Calculated properties

Task: estimate the SCAN result for SnMn<sub>3</sub>N (#221) (remark: doubtful).
Answer: volume 13.7 Å³/atom

Task: estimate the PBE result for Cd2SeTe (Pmc21).
Answer: energy of formation -0.50 eV/atom

Q: What does r2SCAN give for CeTh<sub>2</sub>O<sub>6</sub> (#71) ([001] axis strained uniaxially by +0.8%) (remark: doubtful)?
A: The mean electron mass is 6.80 m_e.

Task: estimate the r2SCAN+D3(BJ) result for ZrBr<sub>4</sub> (#13) (+3% isotropic strain within the (001) plane).
Answer: longest distance from Br to its first shell of neighbours 2.835 Å and strain normal to the (001) plane -1.269 %

Task: estimate the PBEsol result for diamond cubic Si (Fd-3m).
Answer: calculated smallest direct gap 2.518 eV
Measurements on it find a smallest direct gap of 3.4 eV (diamond, approximate).

Q: What does SevenNet-0 (machine-learned potential) give for TaLuCa<sub>2</sub>O<sub>6</sub> (#123)?
A: The energy of formation is -3.02 eV/atom.

Task: estimate the rev-vdW-DF2 result for AlBN<sub>2</sub> (#12).
Answer: energy of formation -0.94 eV/atom

Q: What does PET-OMat-S (machine-learned potential) give for MoRu2IrO8 (Cmm2)?
A: The shear modulus (Hill average) is 96.52 GPa and the Young's modulus (Hill average) is 254.5 GPa.

Q: What does PBEsol give for ordered Zr<sub>0.2</sub>Ti<sub>0.8</sub>N (#87) ([100] axis strained uniaxially by -4.5%)?
A: The lattice constant c is 4.329 Å, the density is 6.100 g/cm³, the mean distance to the nearest neighbour is 2.041 Å, the shortest distance from N to its first shell of neighbours is 1.997 Å, the longest distance from N to its first shell of neighbours is 2.205 Å and the mean transverse strain is 1.022 %.

Task: estimate the PBEsol result for Ti<sub>2</sub>CuRu (#123).
Answer: energy of formation -0.39 eV/atom

Q: What does AM05 give for V<sub>2</sub>LaLiO<sub>7</sub> (#119) (remark: doubtful: it includes the strain energy of another functional's geometry)?
A: The energy of formation is -2.78 eV/atom.

Q: What does LAK give for TiTaCSi (R3m) (remark: doubtful: it includes the strain energy of another functional's geometry)?
A: The energy of formation is -0.52 eV/atom.

Q: What does PBE+D3 give for Ga3AlP4 (Amm2) (at 3 GPa)?
A: The volume is 19.9 Å³/atom.

Task: estimate the CHGNet 0.3.0 (machine-learned potential) result for L10 NiPt (P4/mmm).
Answer: volume 13.3 Å³/atom

Task: estimate the PBE result for zircon-type YAsO<sub>4</sub>.
Answer: lowest optical phonon at the zone centre (negative if imaginary) 97.24 cm⁻¹, mean electronic relative permittivity 3.595, long-wavelength refractive index (mean over directions) 1.896 and birefringence (extraordinary less ordinary index) 0.143

Task: estimate the r2SCAN result for Pt3PdGe4 (Pm) (+2% uniaxial strain along [010], other dimensions held).
Answer: density of states within about 0.2 eV of the Fermi level 0.256 states/eV per atom, energy relative to the unstrained cell 3.979 meV/atom and uniaxial stress, positive in tension 4.057 GPa

Q: What does HSE06@PBE give for rhombohedral LaRbS2 (R-3m) (-0.8% uniaxial deformation along [0001])?
A: The calculated smallest direct gap is 3.828 eV.

Task: estimate the MS2 result for Ga<sub>3</sub>PAs<sub>2</sub> (#156) (under +2.25% shear between [0001] and [1-100]).
Answer: calculated band gap 0.93 eV

Task: estimate the PBE result for CdAu<sub>4</sub>K<sub>2</sub>S<sub>4</sub> (#72) (+1% isotropic strain within the (010) plane).
Answer: volume 26.2 Å³/atom
Experiment gives unstrained CdAu4K2S4 (Ibam) a volume of 24.60 Å³/atom (diffraction).

Q: What does WC give for CoRh (#156) (ordered, space group P3m1, 12% unlike pairs) (remark: doubtful: it includes the strain energy of another functional's geometry)?
A: The energy relative to the P63/mmc order is -1.943 meV/atom.

Q: What does r2SCAN+D3(BJ) give for Ba2Si (Fm-3m)?
A: The energy of formation is -0.39 eV/atom.
Measurements on Ba2Si (Pnma) find a formation enthalpy of -107 kJ/mol (powder, Knudsen effusion vapour pressures).

Q: What does LDA give for an ultrathin sheet of SnZrSe<sub>4</sub>?
A: The density of states within about 0.2 eV of the Fermi level is 0.202 states/eV per atom.

Q: What does SevenNet-0 (machine-learned potential) give for Rh2NiCu2Al5 (C2/m) (-1.6% uniaxial strain along [010])?
A: The volume is 14.1 Å³/atom.

Q: What does PBEsol give for NiRu<sub>3</sub>GeSi<sub>3</sub> (#6)?
A: The energy of formation is -0.55 eV/atom.

Q: What does PET-OMat-S (machine-learned potential) give for 2H-SiC (#186) (-0.75% isotropic strain within the (0001) plane)?
A: The lowest optical phonon at the zone centre (negative if imaginary) is 256.5 cm⁻¹.

Q: What does PBE give for Sr2NF (R-3m)?
A: The lowest optical phonon at the zone centre (negative if imaginary) is 102.3 cm⁻¹, the mean electronic relative permittivity is 4.657 and the long-wavelength refractive index (mean over directions) is 2.158.

Task: estimate the PET-OMAD-S+D3(BJ) (machine-learned potential) result for Al<sub>2</sub>SbBr (#8).
Answer: energy of formation -0.15 eV/atom

Task: estimate the LAK result for LiNbO3-type TaLiO<sub>3</sub> (remark: doubtful: it includes the strain energy of another functional's geometry).
Answer: energy of formation -3.06 eV/atom
Measurements on it find a formation enthalpy of -1419.2 kJ/mol (hexagonal, 298 K).

Task: estimate the GLLB-SC result for ordered InP<sub>0.5</sub>As<sub>0.5</sub> (#156).
Answer: hole mass (harmonic mean over directions) 0.113 m_e

Q: What does HSE06@PBE give for CuAu-ordered Al<sub>0.5</sub>In<sub>0.5</sub>As (-1.2% isotropic strain within the (001) plane)?
A: The calculated band gap is 1.43 eV.

Task: estimate the r2SCAN result for Hf<sub>2</sub>AlKO<sub>6</sub> (#123).
Answer: mean electron mass 0.38 m_e

Task: estimate the PET-MAD-S 1.6 (machine-learned potential) result for Ti5C2N3 (R-3m).
Answer: volume 9.8 Å³/atom